First-principles data

Within PBEsol, AgInS₂ (silver indium disulfide) (No. 166) is found to have a cell volume per atom of 19.2 Å³/atom. Experiment gives AgInS2 (R-3m) a volume of 19.76 Å³/atom (diffraction).
Cu2SiGeAs2S2 (R3m) (1 + 1 superlattice) was studied in MACE-MPA-0 (machine-learned potential), where its cell volume per atom equals 20.1 Å³/atom.
CdPbAsP (No. 24) (superlattice period 1 + 1) was studied in PBEsol, where its cell volume per atom equals 28.0 Å³/atom.
Y₈ON (No. 5) (superlattice period 1 + 1) was studied in SevenNet-0 (machine-learned potential), where its cell volume per atom equals 30.6 Å³/atom.
full-Heusler Co₂FeAl was studied in PBEsol, where its cell volume per atom equals 11.1 Å³/atom.
Sc2C (P-3m1) was studied in r²SCAN, where its cell volume per atom equals 18.1 Å³/atom.
Hf3Zr3PtPd (R-3) (2 + 2 superlattice) was studied in PBEsol, where its cell volume per atom equals 19.4 Å³/atom.
Within r²SCAN, NiSnBi₂ (No. 156) is found to have a cell volume per atom of 30.9 Å³/atom.
Within r²SCAN, LaScAl₄ (No. 51) (superlattice period 2 + 2) is found to have a cell volume per atom of 20.2 Å³/atom.
CoNi₃S₄ (No. 215) was studied in PET-OMat-S (machine-learned potential), where its cell volume per atom equals 16.8 Å³/atom.
Within SOGGA, AlGa (No. 12) (superlattice period 4 + 4) is found to have a cell volume per atom of 17.3 Å³/atom.
Al₂SnBi₂ (No. 139) was studied in vdW-DF-cx, where its cell volume per atom equals 26.5 Å³/atom.
Ba₂Ag₄Zn₂SiGe (No. 31) (superlattice period 2 + 2) was studied in r2SCAN+SOC, where its cell volume per atom equals 22.9 Å³/atom.
NbIr₃ (No. 194) was studied in mBEEF, where its cell volume per atom equals 14.3 Å³/atom. When NbIr3 (Pm-3m) is measured, the volume is 14.72 Å³/atom (diffraction).
Co4Ag2AlSn (P4/mmm) (2 + 2 superlattice) was studied in PBEsol, where its cell volume per atom equals 13.2 Å³/atom.
YPt2Ga2 (P4/nmm) was studied in PBEsol, where its cell volume per atom equals 17.9 Å³/atom.
Within PBEsol, MoWCoNi (P4/nmm) (1 + 1 superlattice) is found to have a cell volume per atom of 12.7 Å³/atom.
Within SevenNet-0 (machine-learned potential), BaAg₂ (No. 191) is found to have a cell volume per atom of 31.0 Å³/atom. As measured, BaAg2 (Imma) has a volume of 27.99 Å³/atom (293 K, diffraction).
Within HSE06, Rb₂ZrI₃Br₃ (No. 160) (superlattice period 1 + 1) is found to have a cell volume per atom of 41.4 Å³/atom.
Within LAK, FeMoCoPt (No. 129) (superlattice period 1 + 1) (remark: doubtful) is found to have a cell volume per atom of 14.1 Å³/atom.
Within r²SCAN, HfZrAg₂Sn₄ (No. 99) is found to have a cell volume per atom of 21.4 Å³/atom.
B₂AsP (No. 115) (superlattice period 3 + 3) was studied in LDA, where its cell volume per atom equals 12.4 Å³/atom.
Within PBEsol, NbWC2 (Pmm2) (3 + 3 superlattice) is found to have a cell volume per atom of 10.8 Å³/atom.
Si₄N₄SO (No. 8) was studied in PBEsol, where its cell volume per atom equals 12.5 Å³/atom.
AlGaTeSSe (No. 7) (superlattice period 2 + 2) was studied in r²SCAN, where its cell volume per atom equals 28.8 Å³/atom.
Within PET-OMat-S (machine-learned potential), V2FeRu (P4/mmm) (1 + 1 superlattice) is found to have a cell volume per atom of 12.9 Å³/atom.
PtPdFe₃ (No. 107) was studied in MACE-MPA-0 (machine-learned potential), where its cell volume per atom equals 13.6 Å³/atom.
TaWCo₈Cu₂ (No. 115) (superlattice period 1 + 1) was studied in r²SCAN (remark: doubtful: a missing or small moment may come from starting with too little spin, or none), where its cell volume per atom equals 11.4 Å³/atom.
Within PBEsol, Pt5Cd (Cmmm) is found to have a cell volume per atom of 15.5 Å³/atom.
Within HSE06, CaLaCu₂Ge₄ (No. 38) is found to have a cell volume per atom of 19.8 Å³/atom.
Ru₂NiPt₈Au (No. 25) (superlattice period 2 + 2) was studied in PET-OMat-S (machine-learned potential), where its cell volume per atom equals 15.2 Å³/atom.
AlB2-type MgB2 (P6/mmm) was studied in r²SCAN, where its cell volume per atom equals 9.5 Å³/atom. Measurements on MgB2 (P6/mmm) find a volume of 9.68 Å³/atom (diffraction).